Simulation summary

DFT (LDA) predicts that CsCl-type LaMg has a volume of 28.8 Å³/atom. As measured, it has a volume of 31.29 Å³/atom (diffraction). DFT (r2SCAN) predicts that TcMgF6 in R-3 (remark: doubtful: two programs disagree under PBEsol) has a volume of 12.8 Å³/atom. DFT-PBEsol gives Sr4Pd2Au in R3m (R3m order with 50% unlike pairs) a volume of 29.1 Å³/atom. DFT-PBEsol gives A15 Ti3Ir in Pm-3n (+0.75% uniaxial strain along [110]) a volume of 15.2 Å³/atom. As measured, unstrained Ti3Ir (Pm-3n) has a volume of 15.64 Å³/atom (diffraction). rev-vdW-DF2 predicts that InZr4Sc in Cmmm has a volume of 22.8 Å³/atom. hybrid DFT (HSE06) gives Ga3Pt5 in Pbam (-1% uniaxial strain along [001]) a volume of 14.8 Å³/atom. As measured, unstrained Ga3Pt5 (Cmmm) has a volume of 14.74 Å³/atom (diffraction). vdW-DF3-opt2 gives Ga2Ni2LaMg in P-3m1 (+2.4% biaxial strain in the (0001) plane) a volume of 18.3 Å³/atom. MACE-MPA-0+D3(BJ) (machine-learned potential) predicts that GeH3Br in Cmc21 (remark: doubtful: it relaxed to a cell whose proportions differ from the given one's by over 8%) has a volume of 18.8 Å³/atom. SevenNet-l3i5 (machine-learned potential) predicts that Hf3Sn in P63/mmc has a volume of 21.7 Å³/atom. hybrid DFT (HSE06) gives cubic perovskite cesium zinc trifluoride a volume of 15.3 Å³/atom. DFT-PBEsol gives NbTaLa2O8 in C2 (+0.8% biaxial strain in the (100) plane) a volume of 13.7 Å³/atom. DFT (LDA) predicts that PtNi4 in I4/mmm (spins ferromagnetic) has a volume of 11.1 Å³/atom. MACE-MPA-0 (machine-learned potential) gives Ga2B4AsSb5 in Pmm2 a volume of 20.7 Å³/atom. DFT-PBEsol gives Mn2LaSiN in Cmcm a volume of 14.4 Å³/atom. DFT (r2SCAN) predicts that Mn2PbF6 in P-31m has a volume of 15.4 Å³/atom. optB86b-vdW predicts that ZrY3As4 in Cmmm has a volume of 23.0 Å³/atom. PET-OMat-S (machine-learned potential) gives Rh3CoAs4S4 in R3 a volume of 16.0 Å³/atom. BEEF-vdW gives CsClF in I4/mmm a volume of 31.4 Å³/atom. PET-OMat-S (machine-learned potential) predicts that AlZnPd2Sr in I-4m2 has a volume of 20.5 Å³/atom. BEEF-vdW predicts that Cd4AuPt3 in P4/mmm has a volume of 18.6 Å³/atom. DFT (r2SCAN) gives Cu4O3 in I41/amd (+0.75% uniaxial strain along [100]) a volume of 11.9 Å³/atom. Experiment gives unstrained Cu4O3 (I41/amd) a volume of 12.09 Å³/atom (diffraction). MACE-MPA-0 (machine-learned potential) gives Al3In3P5Sb in P3m1 a volume of 24.7 Å³/atom. DFT (r2SCAN) predicts that Cu2HgSnSe4 in Fmm2 has a volume of 24.7 Å³/atom. Measurements on Cu2HgSnSe4 (I-42m) find a volume of 24.25 Å³/atom (diffraction). hybrid DFT (HSE06) gives D022 trinickel aluminide a volume of 11.0 Å³/atom.